Simulation summary

[DFT (PBEsol)] FeCoNi [#25]: net magnetic moment μ = 1.6 μB/atom; vs expt.: Fe0.3333Co0.3333Ni0.3333 (alloy, Fm-3m): saturation moment per atom 1.7 μB (5 K, SQUID magnetometry)
[DFT (PBE)] K2PtC2 [#164]: min. optical phonon freq. at Γ (imag. as negative) = 52.11 cm^-1
[DFT (PBE)] Pb2TiSnO6 [#123] (remark: doubtful): m_e* = 0.76 mₑ
[MACE-MPA-0 (machine-learned potential)] LuScSi2O7 [#5]: V/N = 12 Å3/atom
[WC] Ca2FeNbO6 [P4/mmm] (remark: doubtful: it includes the strain energy of another functional's geometry): formation energy from the elements = -2.5 eV/atom
[PET-OMat-S (machine-learned potential)] beta-tin Ge (remark: without LO-TO splitting): top zone-centre optical mode = 161 cm^-1; vs expt.: Ge (diamond type, Fd-3m): highest zone-centre phonon 301 cm⁻¹ (Raman scattering)
[PBE+U] Rb2NaGdCl6 [#225]: a-axis length = 10.85 angstrom
[PBE+D3(BJ)] B2NP [#115]: m_e* = 0.27 mₑ
[AM05] Ba2TiMnO6 [#123], lattice fixed to that of Ba2ZrMnO6: net magnetic moment μ = 0.3 μB/atom
[HSE06 hybrid DFT] GeBi2STe3, two-dimensional (2D) nanosheet, uniaxial strain of +3% in the sheet plane, transverse to the shortest primitive vector: computed direct gap E_g,dir = 0.543 eV
[DFT (PBEsol)] MoRe3 [#25]: V/N = 15 Å3/atom
[DFT (PBEsol)] Ca2NH [#164]: formation energy from the elements = -0.8 eV/atom
[DFT (PBE)] TaW3C2 [#194]: computed energy band gap = 0.0 eV
[RPBE] PbPdCo2O4 [#10] (remark: doubtful): D(E) averaged from about 0.2 eV below to about 0.2 eV above E_F = 0.277 states/eV per atom
[DFT (PBE)] AgTaP2 [#166]: V/N = 18 Å3/atom
[DFT-LDA] YSc2AlN4 [#8], -0.75% (100) biaxial strain (remark: doubtful: the gap is so narrow that the bands may be inverted): directionally averaged hole effective mass (harmonic mean) = 0.546 mₑ
[DFT (PBE)] LiCuPO4 [R-3] (remark: not the ground state; doubtful): D(E) averaged from about 0.4 eV below to about 0.4 eV above E_F = 0.418 states/eV per atom
[MACE-MPA-0 (machine-learned potential)] Sn3Pb3C4Ge2 [P3m1] (remark: doubtful: it includes the strain energy of another functional's geometry): formation energy from the elements = 0.9 eV/atom
[DFT (PBE)] ScAlO3 [#161]: computed direct gap E_g,dir = 4.807 eV
[r2SCAN+rVV10] GaAl3N4 [#8], ordered, space group Cm (remark: doubtful: it includes the strain energy of another functional's geometry): energy per atom referenced to the Pm-ordered phase with 38% unlike pairs = 0.753 meV/atom
[DFT (PBE)] InGa2AlO6 [#8]: V/N = 12 Å3/atom
[GFN1-xTB (tight binding)] β-Cu2HgI4 [#121], +2.4% [110] uniaxial strain, lateral dimensions fixed: m_e* = 0.26 mₑ
[DFT-LDA] TaTiSi2 [#65]: min. optical phonon freq. at Γ (imag. as negative) = 30.44 cm^-1
[DFT (PBEsol)] Sn3MgO4, two-dimensional (2D) nanosheet (remark: doubtful): E_vac − E_VBM = 4.7 eV
[DFT (PBE)] zircon-type ZrSiO4, +0.5% (100) biaxial strain (remark: doubtful): m_e* = 3.14 mₑ
[PBE+U] VNb2TaO8 [#10]: net magnetic moment μ = 0.2 μB/atom
[DFT-LDA] ScGe2SbTe5 [P3m1], +1% uniaxial strain along [1-100], other dimensions held: computed energy band gap = 0.4 eV
[DFT (PBE)] Ni3Si [#221]: average Fermi velocity = 1.687 10⁵ m/s
[DFT (PBEsol)] L11 PtPd [#166], -1% (0001) biaxial strain: V/N = 15 Å3/atom
[DFT (PBEsol)] HfTa2C2Si [#164], under 5 GPa pressure: D(E) averaged from about 0.2 eV below to about 0.2 eV above E_F = 0.564 states/eV per atom
[SevenNet-0 (machine-learned potential)] Ga2O3 [#160], lattice fixed to that of Al2O3: min. optical phonon freq. at Γ (imag. as negative) = 128.9 cm^-1
[DFT (PBEsol)] Ca2TiCrO6 [P4/mmm], at 4 GPa: D(E) averaged from about 0.2 eV below to about 0.2 eV above E_F = 0.295 states/eV per atom, electron spin polarization in an energy window around E_F = 95.53 %, highest spin moment of any atom = 1.760 Bohr magnetons